Computed values

Q: What does mBJ give for RbKC2O2 (Cmcm) (-3% uniaxial strain along [010])?
A: The effective mass of electrons is 0.73 mₑ.

Q: What does r²SCAN give for Ta5CoRu5Pt (Imm2)?
A: The longest Ru–neighbour distance in the first coordination sphere is 3.093 angstrom.

Q: What does r²SCAN give for Pd2PtC2 (C2)?
A: The theoretical bandgap energy is 0.0 eV.

Task: estimate the PET-OMat-S (machine-learned potential) result for Ti$_{8}$V$_{3}$CrIr$_{4}$ (Pm$\bar{3}$m).
Answer: E$_{form}$ -0.6 eV per atom

Task: estimate the MACE-MPA-0 (machine-learned potential) result for Pt2CoNiGe2 (P-4m2).
Answer: C11 219.4 GPa, C12 158.0 GPa, C13 154.4 GPa, C33 262.1 GPa and C44 -54.27 GPa

Task: estimate the PET-MAD-S 1.6 (machine-learned potential) result for Sc$_{3}$TiPd$_{4}$ (I4/mmm) (-1% (001) biaxial strain).
Answer: energy relative to the unstrained structure 1.235 meV/atom and mean in-plane stress (negative in compression) -1.122 GPa

Q: What does GGA-PBEsol give for MgCd$_{3}$Zn$_{2}$S$_{6}$ (P3m1) (fixed MgCd$_{3}$Zn$_{2}$Se$_{6}$ cell)?
A: The orientationally averaged effective hole mass (harmonic average) is 0.438 mₑ, the arithmetic mean of the Voigt and Reuss shear moduli is 21.05 GPa, the VRH-averaged elastic modulus E is 51.96 GPa, the C11 is 60.49 GPa and the C12 is 20.68 GPa.

Q: What does MS-PBEl give for DyRu2Si2 (I4/mmm)?
A: The theoretical bandgap energy is 0.0 eV.

In the lab, SnTe (Fm-3m) shows a band gap of 0.2 eV.
Q: What does r²SCAN give for rock-salt SnTe (Fm$\bar{3}$m) (remark: doubtful: the gap is so narrow that the bands may be crossed or inverted)?
A: The theoretical bandgap energy is 0.1 eV.

Q: What does r²SCAN give for Na$_{2}$AuCoO$_{4}$ (Pm) (+1% (100) biaxial strain)?
A: The largest local spin magnetic moment μ$_{spin}$ is 1.680 μ_B.

Q: What does r2SCAN+D3(BJ) give for CB4Cl6O (R3m) (+4.5% shear strain between [0001] and [11-20])?
A: The energy relative to the unstrained structure is 0.522 meV/atom and the stress in shear is 0.172 GPa.

Q: What does rVV10 give for AgSb$_{2}$Cl$_{12}$ (P$\bar{1}$)?
A: The E$_{form}$ is -0.7 eV per atom.

Q: What does PET-OMAD-S (machine-learned potential) give for ordered Hf$_{0.5}$Zr$_{0.5}$V$_{2}$ (Cm) (remark: without LO-TO splitting)?
A: The highest-frequency Γ mode without LO–TO splitting is 287 cm⁻¹.

Task: estimate the GGA-PBEsol result for Zr3IrCoNiAl3 (P-6) (+1.2% biaxial strain in the (0001) plane).
Answer: mean atomic volume 16 Å3/atom

Task: estimate the GAM result for Ni$_{4}$AgGa (Cmmm).
Answer: mean atomic volume 13 Å3/atom

Q: What does PET-OMat-S (machine-learned potential) give for Ir$_{2}$Co$_{8}$NiRh (C2)?
A: The E$_{form}$ is 0.0 eV per atom.

Task: estimate the MACE-MPA-0 (machine-learned potential) result for RhFe (I4$_{1}$/amd).
Answer: E$_{form}$ 0.0 eV per atom

Task: estimate the GW (G₀W₀@HSE06) result for Li$_{2}$BaSiO$_{4}$ (I$\bar{4}$2m) (-2% (100) biaxial strain).
Answer: theoretical lowest direct band-gap energy E$_{dir}$ 7.624 eV and median ħω of optical transitions 14.03 eV

Task: estimate the MACE-MPA-0 (machine-learned potential) result for HfCrAl$_{6}$ (P4/mmm).
Answer: minimum optical phonon frequency ω$_{min}$ at the Γ point (imaginary modes negative) 127.0 cm⁻¹

Q: What does PBEsol+DMFT give for Ru$_{4}$Rh$_{3}$Co (Pm) (-0.8% (001) biaxial strain)?
A: The max. long-lived d moment (PM state) is 0.646 μ_B, the maximum equal-time d-shell moment is 1.632 μ_B and the quasiparticle mass enhancement is 1.406.

Task: estimate the r²SCAN result for Ti$_{6}$NiS$_{2}$ (P$\bar{6}$2m).
Answer: mean atomic volume 14 Å3/atom

Q: What does HISS give for epsilon-FeSi (P2$_{1}$3)?
A: The mean atomic volume is 10 Å3/atom.

Experimentally, unstrained BaCu2Se2 (Pnma) has a band gap of 1.63 eV (diffuse reflectance).
Task: estimate the HSE result for BaCu2Se2 (Pnma) (+2.4% biaxial strain in the (001) plane).
Answer: theoretical lowest direct band-gap energy E$_{dir}$ 1.706 eV

Task: estimate the r²SCAN result for MnNi$_{15}$ (Pm$\bar{3}$m).
Answer: mean atomic volume 11 Å3/atom

Task: estimate the GGA-PBEsol result for CaLa$_{2}$PbO$_{6}$ (R$\bar{3}$).
Answer: orientationally averaged effective hole mass (harmonic average) 1.261 mₑ, arithmetic mean of the Voigt and Reuss shear moduli 46.06 GPa, VRH-averaged elastic modulus E 117.2 GPa, C11 192.5 GPa and C12 87.45 GPa

Q: What does RPA@r2SCAN give for KCl$_{2}$ (Fm$\bar{3}$m)?
A: The total energy with respect to the C2/m structure is 370.4 meV/atom.

Q: What does M05-2X give for C$_{13}$H$_{17}$Br$_{2}$N$_{5}$O$_{2}$Pt (P$\bar{1}$) (fixed C$_{13}$H$_{17}$Cl$_{2}$N$_{5}$O$_{2}$Pt cell)?
A: The theoretical bandgap energy is 5.8 eV.

Experimentally, MnPd2Sb (Fm-3m) has an ordered moment of 4.4 μB (for Mn, magnetic and neutron diffraction study).
Task: estimate the WC result for Heusler MnPd$_{2}$Sb (Fm$\bar{3}$m).
Answer: electronic DOS in a window of about ±0.2 eV centered on the Fermi energy 0.388 states/eV per atom, mean Fermi velocity ⟨v$_{F}$⟩ 5.744 10⁵ m/s, spin polarization near E$_{F}$ -11.60 % and largest local spin magnetic moment μ$_{spin}$ 3.974 μ_B

Task: estimate the r²SCAN result for ordered Cd$_{0.5}$Mg$_{0.375}$Zn$_{0.125}$S$_{0.25}$Te$_{0.75}$ (Cm) ([010]–[100] shear strain: +4.5%).
Answer: orientationally averaged effective hole mass (harmonic average) 0.377 mₑ, energy relative to the unstrained structure 2.530 meV/atom and stress in shear 0.579 GPa

In the lab, unstrained CaO (NaCl type, Fm-3m) shows a band gap of 7.0 eV (approximate value).
Task: estimate the PBE0 result for rock-salt CaO (Fm-3m) (+1.2% uniaxial strain along [110]).
Answer: theoretical bandgap energy 6.0 eV

Task: estimate the EAM (force field) result for Fe$_{5}$CoPt$_{6}$ (Immm).
Answer: arithmetic mean of the Voigt and Reuss shear moduli 58.69 GPa, VRH-averaged elastic modulus E 161.5 GPa, Poisson's ratio ν$_{H}$ in the Hill approximation 0.376, isotropic aggregate V$_{P}$ 4.260 km s⁻¹, transverse elastic wave velocity in the polycrystal 1.900 km s⁻¹ and Debye temperature from elastic constants 272.6 K

In experiments on unstrained SeO2 (P42/mbc), the refractive index is 1.76 (at 589 nm).
Task: estimate the rev-vdW-DF2 result for downeyite (SeO$_{2}$) ([110]–[001] shear strain: +4.5%).
Answer: strong optical absorption onset E$_{onset}$ at 10 μm⁻¹ 3.765 eV, spectral reflectance at 589 nm 16.27 %, refractive index n (λ = 589 nm) 2.352, optical extinction coefficient at a wavelength of 589 nm 0.000, refractive index n (λ = 193 nm) 1.529 and optical extinction coefficient at a wavelength of 193 nm 1.368